Calculated properties

| compound | symmetry | method | result | expt. |
|---|---|---|---|---|
| KNi2F7 | Imma, No. 74 | r2SCAN+U | computed smallest valence-to-conduction band separation at the same k-point 0.42 eV | - |
| Mn2TiRuO6 | P1, No. 1 | r2SCAN+U | computed smallest valence-to-conduction band separation at the same k-point 0.41 eV | - |
| barium fluoride (BaF2) | Cmc21, No. 36 | HSE06 | computed smallest valence-to-conduction band separation at the same k-point 8.55 eV | BaF2 (Fm-3m): smallest direct gap 11.0 eV (far-UV reflectance) |
| Pb2WO5 | Cc, No. 9 | r²SCAN | computed smallest valence-to-conduction band separation at the same k-point 3.08 eV | Pb2WO5 (C2/c): band gap 3.4 eV (powder, UV/Vis reflectance edge) |
| palladium trichloride (PdCl3) | R-3, No. 148 | HSE06 | computed smallest valence-to-conduction band separation at the same k-point 1.65 eV | - |
| GdLuCo2O6 | Pmc21 | r²SCAN | computed smallest valence-to-conduction band separation at the same k-point 1.14 eV | - |
| vacancy-ordered double perovskite cesium hafnium iodide | - | PBE | computed smallest valence-to-conduction band separation at the same k-point 2.24 eV | - |
| Li2CaI4 | I-4, No. 82 | HSE06 | computed smallest valence-to-conduction band separation at the same k-point 5.18 eV | - |
| CsAgBr3 | I4/mmm, No. 139 | HSEsol | computed smallest valence-to-conduction band separation at the same k-point 0.32 eV; density 4.97 g/cm3; energy relative to competing phases -6 meV/atom | - |
| BeMn(OH)4 | P21, No. 4 | PBE | computed smallest valence-to-conduction band separation at the same k-point 2.11 eV | - |
| Mg2ZrBr6 | P3m1 | HSE06 | computed smallest valence-to-conduction band separation at the same k-point 1.76 eV | - |
| Bi2OSe2 | P4/nmm, No. 129 | HSE06 | computed smallest valence-to-conduction band separation at the same k-point 1.13 eV | - |